Computed values

| compound | space group | system | functional | remark | result | measured |
|---|---|---|---|---|---|---|
| cesium calcium telluride Cs6CaTe4 | P63mc, #186 | - | r2SCAN+rVV10 | - | shear modulus 4 GPa; Young's modulus 11 GPa | - |
| beta-Mg17Al12 | - | (110) face | r2SCAN meta-GGA | - | work function 3.77 eV | - |
| AgInTeSe | I212121, #24 | - | HSE06 hybrid DFT | - | theoretical least direct gap 0.94 eV; theoretical band gap with spin-orbit coupling 0.77 eV | - |
| Hg2GeO4 | Pnma | - | r2SCAN meta-GGA | - | volume 17.0 Å³ per atom | Hg2GeO4 (Fddd): volume 14.35 Å³/atom (diffraction) |
| samarium bismuth oxide SmBi3O6 | R3, #146 | (01-12) face | r2SCAN meta-GGA | - | surface energy 0.42 J/m² | - |
| Ni-Ir compound Ni3Ir2 | I4/mmm, #139 | - | r2SCAN meta-GGA | - | shear modulus 127 GPa; Young's modulus 329 GPa | - |
| Ag3GeTe4 | I-42m, #121 | (001) face | RPBE | relaxed again to a volume 10% larger than its try's | adsorption energy of H by RPBE 0.16 eV | - |
| silver tin telluride Ag3SnTe3 | P21/c, #14 | (10-2) face | r2SCAN+rVV10 | perhaps lowered by a distortion | surface energy 0.33 J/m² | - |
| melilite-type Ba2MgSi2O7 | - | - | r2SCAN meta-GGA | - | electronic permittivity by r2SCAN 2.82 | - |
| Ta-W compound TaW3 | Immm, #71 | - | r2SCAN meta-GGA | - | adsorption energy of H2O by r2SCAN -0.85 eV; adsorption energy of NH3 by r2SCAN -1.20 eV; adsorption energy of H2O less that of NH3 by r2SCAN 0.346 eV | - |
| Pb2O(CO3) | P212121, #19 | - | r2SCAN+rVV10 | - | formation energy -1.48 eV per atom | formation enthalpy -219.7 kcal/mol |
| strontium calcium hafnium oxide SrCaHf7O16 | R3, #146 | - | r2SCAN meta-GGA | - | bulk modulus 196 GPa | - |
| In2Si2O7 | Fd-3m | - | HSE06 hybrid DFT | - | theoretical least direct gap 4.22 eV | - |
| Nd-Mg-Co compound Nd4Mg3Co2 | P2/m, #10 | - | r2SCAN meta-GGA | - | formation energy -0.06 eV per atom | - |
| yttrium cobalt oxide Y2Co2O7 | Fd-3m, #227 | (100) face | r2SCAN meta-GGA | on (100), next to O and Y | barrier to splitting adsorbed H2 in r2SCAN 0.40 eV; barrier to splitting gaseous H2 in r2SCAN 0.25 eV; transition-state energy for splitting H2 in r2SCAN 0.25 eV | - |
| Sr4Al6O12Se | I-43m | - | r2SCAN meta-GGA | - | density 3.22 g/cm³; energy above competing phases 1 meV/atom; cohesive energy 6.08 eV/atom | - |
| Sc-Ru-Al compound Sc6Ru7Al16 | Fm-3m, #225 | (110) face | r2SCAN+rVV10 | - | surface energy 2.00 J/m² | - |
| terbium nickel aluminum silicide Tb2NiAl4Si2 | I4/mmm, #139 | - | r2SCAN meta-GGA | 4f levels left out | theoretical band gap 0.00 eV | - |
| potassium silver telluride KAg4Te3 | P4/mmm, #123 | - | r2SCAN meta-GGA | - | magnetic moment 0.00 μB per atom | - |
| PtIn6Ge2O9 | Fm-3m, #225 | - | the study of doping limits (r2SCAN+rVV10, against HSE06's band edges) | - | p-type doping limit above the valence-band top 1.00 eV | - |
| RbNb3O6(TeO3)2 | Pbcm, #57 | - | HSE06 hybrid DFT | - | theoretical band gap 3.86 eV | - |
| AgAlGeSe4 | I-4, #82 | - | DD-RSH-CAM with spin-orbit coupling | - | theoretical band gap 2.82 eV | AgAlGeSe4 (phase not stated): band gap 2.02 eV |
| Zn2SiSe4 | I-4, #82 | elements: metals | r2SCAN meta-GGA | - | energy of the cheapest swap of two unlike atoms 1.30 eV | - |
| Mg3Nb6O11 | P-3m1 | - | r2SCAN meta-GGA | - | shear modulus 95 GPa; Young's modulus 246 GPa | - |
| Al2CO | P63mc, #186 | - | r2SCAN+rVV10 | - | shear modulus 138 GPa; Young's modulus 339 GPa | - |
| scandium zirconium antimonide ScZr2Sb | P42/mmc, #131 | (210) face | DFT (PBEsol) | - | work function 3.67 eV | - |
| barium rhodium boride Ba5Rh14B10 | Fmmm, #69 | - | r2SCAN meta-GGA | - | shear modulus 88 GPa; Young's modulus 225 GPa | - |
| erbium magnesium telluride Er2MgTe4 | Fd-3m, #227 | - | r2SCAN+rVV10 | - | volume 34.0 Å³ per atom | - |
| lanthanum tin silicide La3SnSi | I4/mcm, #140 | - | r2SCAN+rVV10 | - | shear modulus 26 GPa; Young's modulus 66 GPa | - |
| Ta-Mo-Ir compound Ta2MoIr | Fm-3m, #225 | (331) face | r2SCAN meta-GGA | - | surface energy 2.86 J/m² | - |
| Zr4SiN2 | Cmcm, #63 | - | r2SCAN meta-GGA | - | volume 15.4 Å³ per atom | - |
| lithium scandium selenide LiSc3Se4 | I4/mmm, #139 | - | r2SCAN+rVV10 | - | formation energy -1.85 eV per atom | - |